First-principles data

formula & symmetry & system & functional & result & experiment \\
\hline
Zn2GaAl & C2/m & at 12 GPa & MACE-MPA-0 (machine-learned potential) & lowest optical-branch frequency at the BZ center (negative for an imaginary mode) 65.80 cm^-1 & - \\
Zn₂GaAl₃O₈ & R-3m, No. 166 & - & DFT-PBEsol & static k value 9.6 & - \\
beta-Ga2O3 & C2/m & - & vdW-DF3-opt1 & V/N 10.6 Å³/atom & volume 10.44 Å³/atom (273 K, diffraction) \\
Na₂PdH₆ & Fm-3m, No. 225 & under uniaxial strain of +3% in the [001] direction & DD-r2SCANH & computed electronic band gap 5.04 eV & - \\
YAuSi & P6₃mc, No. 186 & - & BEEF-vdW & electronic density of states near the Fermi level (within about 0.2 eV) 0.487 states/eV per atom & - \\
LaNi₂Ga & R-3m, No. 166 & - & WC & electronic density of states near the Fermi level (within about 0.2 eV) 0.755 states/eV per atom; average Fermi velocity 3.708 10⁵ m/s & - \\
rhombohedral perovskite BiAlO₃ & - & +2.4% isotropic strain within the (11-20) plane & DFT-r2SCAN & strain energy 10.26 meV atom⁻¹; average in-plane stress (tensile positive) 5.845 GPa & - \\
Nb₃VC₂N₂ & Pmm2, No. 25 & - & mBEEF & computed electronic band gap 0.00 eV & - \\